DFT-PBE gives Pt₂PdTiSi₄ (space group Pm, no. 6) an avg. NN distance at the Ti site (10 neighbors) of 2.702 Å. DFT-PBE gives δ-NbN (in the HfN lattice) an elastic stiffness constant C44 of 66.81 GPa, a ν (Hill average) of 0.306, a polycrystalline longitudinal elastic wave velocity vl of 6.717 km/s, a S-wave velocity of the polycrystalline material of 3.549 km/s and a Debye temperature from elastic constants of 521.0 K. In experiments on unstrained NbN (Fm-3m), the C44 is 117 GPa (295 K, neutron scattering), the Poisson's ratio is 0.26 (sound velocity) and the Debye temperature is 363 K (calorimetric, heat capacity). In experiments on unstrained NbN (hexagonal epsilon-NbN, P63/mmc), the longitudinal speed of sound is 8.77 km/s (ceramic, 300 K, ultrasonic interferometry) and the transverse speed of sound is 4.91 km/s (ceramic, 300 K, ultrasonic interferometry). DFT-PBE gives AgCu₁₁Al₄ (space group P4̄m2, no. 115) (+1.5% biaxial strain parallel to (001), zero out-of-plane strain) (remark: doubtful) a strain-induced change in total energy of 4.793 meV/atom. PET-MAD-S 1.6 (machine-learned potential) gives B1 RbCl (ε_biax = -3% in the (001) plane) a strain-induced change in total energy of 10.07 meV/atom and a mean biaxial stress (tension positive) of -1.637 GPa. PBE0@PBE predicts that a sheet of Sb₂STe₂ (in-plane strain: -1.2%, biaxial) has a computed minimum direct energy gap of 2.091 eV. DFT-PBEsol predicts that a sheet of SnSSe (on the lattice of WSSe) has a mean distance to the closest neighbouring atom of 2.618 Å, a thickness t measured between outermost atomic centres of 3.834 Å and an avg. NN distance at the Sn site (6 neighbors) of 2.670 Å. revPBE gives L12 Fe₃Ga (space group Pm3̄m, no. 221) a D(E) averaged from about 0.2 eV below to about 0.2 eV above EF of 0.438 states/eV per atom, a Fermi-surface average of vF of 2.789 10⁵ m/s, a spin polarisation near the Fermi level of -52.70 % and a largest local spin magnetic moment μ_spin of 2.402 μ_B. Experimentally, Fe3Ga (Fm-3m) has an ordered moment of 1.7 μB (for Fe). DFT-PBE predicts that TiW₃ (space group P2/m, no. 10) (+1.5% strain applied along the [001] axis) has a D(E) averaged from about 0.2 eV below to about 0.2 eV above EF of 0.874 states/eV per atom, a strain-induced change in total energy of 2.680 meV/atom and an axial stress under uniaxial loading (tensile positive) of 3.415 GPa. PET-OMat-S (machine-learned potential) predicts that Ag₂ZnO₂ (space group P2₁/c, no. 14) (ε_biax = +1% in the (100) plane) has a strain-induced change in total energy of 0.969 meV/atom and a mean biaxial stress (tension positive) of 1.046 GPa. PBE+SOC predicts that HfTiCN (space group P3m1, no. 156) (in the HfZrCN lattice) has a D(E) averaged from about 0.2 eV below to about 0.2 eV above EF of 0.445 states/eV per atom and a Fermi-surface average of vF of 3.587 10⁵ m/s. PBE+D3 gives MgZnO₂ (space group Cmmm, no. 65) (ε_biax = +0.8% in the (001) plane) a computed minimum direct energy gap of 2.069 eV. When MgZnO2 (alloy, P63mc) is measured, the band gap is 4.5 eV (film). rigid-ion Morse (force field) predicts that andalusite (Al₂SiO₅) (+3% strain applied along the [001] axis) has a strain-induced change in total energy of 7.412 meV/atom and an axial stress under uniaxial loading (tensile positive) of 7.402 GPa. DFT-r2SCAN gives ScLuBiAlO₆ (space group R3, no. 146) (remark: without LO-TO splitting) a highest optical phonon frequency at Γ of 680 cm⁻¹. PW91 gives PbTiCSn (space group P3m1) a V/N of 21.7 Å3/atom. DFT-PBE gives YLuAl₂O₆ (space group P3̄m1, no. 164) (+2% biaxial strain parallel to (0001), zero out-of-plane strain) a strain-induced change in total energy of 10.12 meV/atom and a mean biaxial stress (tension positive) of 6.870 GPa. DFT-PBE gives Ti2Co3Al3 (space group P-4m2) (+0.75% biaxial strain in the (001) plane) a V/N of 13.4 Å3/atom.